Simulation summary

We ran DFT (r2SCAN) on Mn4CuZnN2 (Amm2) and found that its volume per atom is 11.6 Å3/atom. We ran r²SCAN+rVV10 on Tl2CaTa2O7 (C2/m) and found that its volume per atom is 14.6 Å3/atom. When TlBaO2Br (Cmcm) is calculated with DFT (r2SCAN), the volume per atom is 22.2 Å3/atom. We ran r²SCAN+rVV10 on orthorhombic SnSrBa2S4 (Imma) and found that its volume per atom is 29.2 Å3/atom. When orthorhombic PbTl2Sr3 (Cmmm) is calculated with DFT (r2SCAN), the volume per atom is 33.9 Å3/atom. When monoclinic InIr2Ba2 (C2/c) is calculated with DFT (r2SCAN), the volume per atom is 27.2 Å3/atom. We ran r²SCAN+U+rVV10 on monoclinic TiNaI4 (P2/m) and found that its volume per atom is 35.8 Å3/atom. When orthorhombic La2Ge5 (Cmmm) is calculated with DFT (r2SCAN), the volume per atom is 23.7 Å3/atom. We ran r²SCAN+rVV10 on KAgCmTe3 (Cmcm) and found that its volume per atom is 32.4 Å3/atom. When tetragonal FeSr3SbO7 (I4mm) is calculated with r²SCAN+U, the volume per atom is 13.7 Å3/atom. We ran DFT (r2SCAN) on Zr5TaRu4 (P4/mmm) and found that its volume per atom is 17.9 Å3/atom. We ran DFT (r2SCAN) on orthorhombic Rh2Zr2Mg (Immm) and found that its volume per atom is 18.4 Å3/atom. We ran r²SCAN+rVV10 on rhombohedral Au3PdBa8 (R-3m) and found that its volume per atom is 46.6 Å3/atom. We ran DFT (r2SCAN) on BaLaCo4As4 (P4/mmm) and found that its volume per atom is 18.6 Å3/atom. In experiments on As2Se3 (P21/c), the volume is 25.62 Å³/atom (diffraction). When As2Se3 (P-1) is calculated with r²SCAN+rVV10, the volume per atom is 27.7 Å3/atom. We ran DFT (r2SCAN) on tetragonal Ga4CuNi3Y2 (P-4m2) and found that its volume per atom is 16.2 Å3/atom. We ran r²SCAN+rVV10 on triclinic C16H12O10 (P-1) and found that its volume per atom is 9.3 Å3/atom. When rhombohedral PaTl8Se6 (R-3) is calculated with r²SCAN+rVV10, the volume per atom is 31.8 Å3/atom. We ran DFT (r2SCAN) on tetragonal Y5Ge2Bi (I4/mcm) and found that its volume per atom is 26.8 Å3/atom. We ran DFT (r2SCAN) on hexagonal Ga3Cu3Rh (P63/m) and found that its volume per atom is 13.1 Å3/atom. We ran DFT (r2SCAN) on Rb2Ni2NpS4 (C2/m) and found that its volume per atom is 23.3 Å3/atom. We ran DFT (r2SCAN) on tetragonal Ru2La5Ge (I4/mcm) and found that its volume per atom is 27.0 Å3/atom. We ran r²SCAN+rVV10 on monoclinic Pu2BiNa3Te6 (C2/m) and found that its volume per atom is 32.5 Å3/atom. When K2TlPaS4 (P2/m) is calculated with r²SCAN+rVV10, the volume per atom is 28.3 Å3/atom. In experiments on Se2Br2 (Aea2), the volume is 31.48 Å³/atom (diffraction). We ran r²SCAN+rVV10 on orthorhombic Se2Br2 (Aea2) and found that its volume per atom is 29.9 Å3/atom. When tetragonal Rh2LaSbAs (P4/nmm) is calculated with DFT (r2SCAN), the volume per atom is 20.3 Å3/atom. We ran DFT (r2SCAN) on tetragonal AlGa2Y2 (P4/mbm) and found that its volume per atom is 21.7 Å3/atom. We ran DFT (r2SCAN) on orthorhombic PtMn5Ti6 (Immm) and found that its volume per atom is 13.8 Å3/atom. We ran DFT (r2SCAN) on Eu2IrH5 (I4mm) and found that its volume per atom is 13.2 Å3/atom. When rhombohedral Nb3WP6O24 (R3) is calculated with r²SCAN+U, the volume per atom is 14.3 Å3/atom. When rhombohedral Bi4PtPd2 (R-3m) is calculated with DFT (r2SCAN), the volume per atom is 24.3 Å3/atom. When monoclinic VSI (P21/m) is calculated with r²SCAN+rVV10, the volume per atom is 25.5 Å3/atom.